Task: estimate the DFT code (r2SCAN) result for 4H-SiC grown at T = 1200 °C with anion share 1 and doped with Al to 10^19.5 cm^-3.
Answer: log10 p (cm^-3) 18.75, compensating charge density (log10 of the value in cm⁻³) 13.33 and thermodynamic supersaturation 0.0788 eV

Q: What does r2SCAN+rVV10 give for Hg3SiO5 (P21/m)?
A: The atomic volume is 14.4 Å^3/atom.

Q: What does r2SCAN give for Al2 Cs2 O10 Si3 (Fdd2)?
A: The calculated min. direct gap is 5.56 eV.

Task: estimate the r2SCAN result for LaBi3O4I4 (Amm2).
Answer: vertical energy spacing from the valence band edge to the next band below 0.21 eV, minimum interband spacing to the next-higher band over near-edge electron states 1.45 eV and minimum energy spacing between the highest and second-highest valence bands near the band edge 0.10 eV

Q: What does r2SCAN give for Ir1 Si2 (C2/m)?
A: The magnetic moment per atom is 0.00 Bohr magnetons per atom.

Q: What does r2SCAN give for Ge3 Np1 (P4/mmm)?
A: The maximum local moment m_max is 3.36 μB, the saturation magnetisation μ_0M_s is 0.00 T, the magnitude of the spin polarisation P at the Fermi energy is 0.0 % and the magnetic energy difference ΔE = E_other − E_FM (lowest-energy other order) is -170.5 meV per magnetic atom.

Task: estimate the r2SCAN+rVV10 result for a neutral nitrogen monovacancy in antiperovskite Ca₃TlN.
Answer: change in net magnetic moment per vacancy 0.00 μB

Q: What does r2SCAN give for K2 Pd6 Sb1 (C2/m)?
A: The magnetic moment per atom is 0.00 Bohr magnetons per atom.

Task: estimate the PBE result for the +0.5%-strained, O-bridged dimer structure H₂N–Si–O–Si–OH.
Answer: steric and strain contribution to the energy -0.29 eV per dimer

Task: estimate the r2SCAN result for the (101̄0) surface of Er3 Pt4 (R3̄).
Answer: γ_surf 1.36 J/m²

Q: What does r2SCAN+rVV10 give for Ba2 Ir1 Rh1 Sb2 (P4̄m2)?
A: The formation energy from the elements is -0.69 eV per atom.

Q: What does r2SCAN give for the (202̄1) surface of Ga1 Pt1 (P6₃/mmc)?
A: The electron work function is 4.50 eV.

Q: What does r2SCAN give for Ca1 Ge2 La2 Pt1 (Pnma) (treated as non-magnetic)?
A: The atomic volume is 26.5 Å^3/atom.

Task: estimate the HSE06+D3 result for LaOI (P4/nmm).
Answer: calculated min. direct gap 4.41 eV, density ρ 6.33 g cm⁻³ and energy above the convex hull of competing phases -182 meV atom⁻¹
Experimentally, LaOI (P4/nmm) has a band gap of 4.82 eV (powder, diffuse reflectance).

Task: estimate the VASP (PBEsol with hybrid band edges) result for SnSe, doped with 10^17 cm⁻³ Na, grown at 300 °C with anion share 1.
Answer: log10 p (cm^-3) 18.01, log10 of the solid solubility limit in atoms/cm³ 19.42 and thermodynamic supersaturation -0.441 eV

Task: estimate the PBE result for Pb1 Sr3 (Pm3̄m).
Answer: formation energy from the elements -0.32 eV per atom

Q: What does r2SCAN give for SrIr2Al4 (I4/mcm)?
A: The formation energy from the elements is -0.80 eV per atom.

Q: What does HSE06 give for I2 Te2 Th1 (C2/m)?
A: The calculated min. direct gap is 1.49 eV.

Task: estimate the PBEsol result for Cd1 O4 Si1 Zn1 (I2₁2₁2₁).
Answer: atomic volume 12.4 Å^3/atom

Q: What does r2SCAN give for YNiGa (Pnma)?
A: The magnetic moment per atom is 0.00 Bohr magnetons per atom.

Task: estimate the r2SCAN+rVV10 result for MgInCl3 (Pnma).
Answer: atomic volume 25.0 Å^3/atom

Task: estimate the r2SCAN result for La1 Pb1 Sb1 Th1 (Pmm2).
Answer: atomic volume 34.5 Å^3/atom

Task: estimate the r2SCAN+rVV10 result for TlAs4O6I (P6/mmm).
Answer: formation energy from the elements -1.21 eV per atom

Q: What does r2SCAN+rVV10 give for Ce1 O6 Zr2 (Pmmn)?
A: The density ρ is 6.52 g cm⁻³, the energy above the convex hull of competing phases is 58 meV atom⁻¹ and the cohesive energy E_c is 7.44 eV per atom.